DFT results

DFT (PBEsol) predicts that Sn-site Bi (Bi_Sn) in trigonal SnGe9Si2 in P3m1 (substitution level 1/4) has a lattice parameter a of 4.027 angstrom, a lattice parameter c of 20.02 angstrom, an average distance from the dopant site to its 4 nearest neighbors of 2.702 angstrom and a relative change in volume per atom of 0.685 %.
DFT (PBEsol) gives a neutral vacant In site (Va_In) in cubic Hf3InN4 in Pm-3m (32-atom simulation cell, with respect to the elemental phases) a formation energy E_f of -3.36 eV.
HSE06@PBE gives monoclinic Ga2Al3P5 in Cm a calculated direct gap Eg,dir of 2.790 eV.
SCAN predicts that Ga2AsSb in P3m1 (remark: doubtful: it includes the strain energy of another functional's geometry) has an E_form of -0.22 eV atom⁻¹.
MACE-MPA-0 (machine-learned potential) gives a neutral vacant Ti site (Va_Ti) in orthorhombic TiSi in Cmmm (silicon-rich, 32 atoms/cell) a formation energy E_f of 0.10 eV.
HSE06 hybrid DFT gives B1 LuN a calculated direct gap Eg,dir of 1.687 eV. Experiment gives it a smallest direct gap of 1.6 eV (optical interband edge).
SCAN gives a nanosheet of Ge10SiCP12 an ionization energy of 5.93 eV.
DFT (PBEsol) gives tetragonal RbK2TaO8 in I-4 a mean electronic dielectric constant ε∞ of 2.766, a polarization-averaged long-wavelength refractive index of 1.663 and a ne − no of 0.007.
PET-OMat-S (machine-learned potential) predicts that a neutral Te vacancy in SnCdSeTe in R3m (28-atom cell, from the pure elements) has a formation energy E_f of 1.35 eV.
SevenNet-0 (machine-learned potential) gives the (010) face of monoclinic LiYO2 in P21/c (film thickness 15.2 Å) an E_surf of 1.25 J/m².
PBE0@PBE gives N-site P (P_N) in wurtzite GaN in P63mc (substitution level 1/18) a calculated largest spacing between adjacent energy levels near the Fermi level of 3.067 eV and a calculated E_LUMO − E_HOMO of 3.067 eV. When undoped GaN (wurtzite, P63mc) is measured, the band gap is 3.4 eV (at Γ).
PET-OMat-S (machine-learned potential) gives the (010) face of orthorhombic VWSi4 in Cmmm (film thickness 11.7 Å) an E_surf of 2.20 J/m².
rev-vdW-DF2 gives a neutral Se vacancy in rhombohedral GeSe in R3m (32-atom cell, Se-rich) (remark: doubtful: it includes the strain energy of another functional's geometry) a formation energy E_f of 1.99 eV.
DFT (PBE) gives the (0001) face of hexagonal HfZr3 in P63/mmc (film thickness 7.6 Å) a work function of 3.68 eV.
DFT (PBEsol) gives the (001) face of orthorhombic LaTiGe2 in Cmcm (film thickness 10.4 Å) a work function of 3.54 eV.
RPBE gives the (010) face of orthorhombic ZrTaMo in Cmmm (film thickness 20.8 Å) (remark: doubtful: it includes the strain energy of another functional's geometry) an E_surf of 1.68 J/m².